Calculated properties

NbVMoO₈ (Cm), +2% uniaxial strain along [001] by DFT-PBEsol → volume per atom 13 Å^3/atom
AgCu₅Sn₂ (Pm) by PET-MAD-S 1.6 (machine-learned potential) → bulk elastic modulus 107 GPa
CsRbPtI₆ (F4̄3m) by DFT-PBEsol → bulk elastic modulus 12 GPa
PbBr₂ (lead(II) bromide) (P4₂/mnm), -1% biaxial strain in the (001) plane by HSE06@PBE → theoretical energy gap 3.2 eV [measured: unstrained PbBr2 (Pnma): band gap = 4.1 eV (8 K, two-photon excitation spectroscopy)]
diamond (carbon), +3% biaxial strain in the (001) plane by r²SCAN+D3(BJ)-ATM → E_strained − E_unstrained 36.10 meV per atom, mean biaxial stress (tension positive) 32.52 GPa
Pt2PdIrSi4 (Pm) by PET-OMat-S (machine-learned potential) → bulk elastic modulus 177 GPa
MgZnO₂ (Pmn2₁), +1% biaxial strain in the (001) plane by DFT-PBEsol → volume per atom 12 Å^3/atom
Cd₄P₆ICl (C2), +1.6% biaxial strain in the (010) plane by DFT-r2SCAN → electron effective mass m* 0.33 mₑ